First-principles data

LiBaSb in P63/mmc by SOGGA11-X => calculated direct gap E_g,dir 2.828 eV
GeSi5 in #44 by Tersoff (force field) => volume per atom 20.4 Å3/atom
GeBi2Te4 in #166 by GFN1-xTB (tight binding) => volume per atom 28.1 Å3/atom; vs measured: volume = 29.61 Å³/atom (diffraction)
orthorhombic CsPbBr3 in #62 by DFT-LDA => volume per atom 34.2 Å3/atom; vs measured: volume = 39.66 Å³/atom (293 K, diffraction)
hexagonal-diamond Ge in P63/mmc, -3% uniaxial strain along [1-100] by Tersoff (force field) => E_strained − E_unstrained 9.263 meV per atom, uniaxial normal stress (compression negative) -4.339 GPa
MgSiO3 post-perovskite, -2% uniaxial strain along [010] by GGA-PBEsol => volume per atom 8.1 Å3/atom; vs measured: unstrained MgSiO3 (Pbca): volume = 10.42 Å³/atom (diffraction)
KGaGeSe3S in #1 by HSE => calculated E_gap 3.22 eV
LuIn3C6N12 in #146 by GGA-PBEsol => harmonic mean of the directional hole effective masses 1.547 mₑ, G_H 28.66 GPa, Hill-averaged Young's modulus 76.76 GPa, highest Gamma-point phonon wavenumber of the calculated cell 2226 cm⁻¹, excess enthalpy over a mechanical mixture of R-3c Lu2C3N6 and R-3c In2C3N6 5.392 meV per atom, Poisson's ratio (Voigt–Reuss–Hill average) 0.339
AlInGaBAs4 in Pm, at 6 GPa by PET-OMat-S (machine-learned potential) => volume per atom 20.6 Å3/atom
SrPb3O4 in #107 by HSE => enthalpy of formation -1.41 eV per atom
CsKH2I4 in #97 by vdW-DF-cx => second-order elastic constant C13 7.57 GPa, second-order elastic constant C33 13.01 GPa, second-order elastic constant C44 1.08 GPa, Poisson's ratio (Voigt–Reuss–Hill average) 0.374, longitudinal sound speed in the polycrystalline material 2.036 km/s, aggregate shear-wave velocity V_S 0.914 km/s
La2ZnPdO6 in R-3 by GGA-PBEsol => volume per atom 12.2 Å3/atom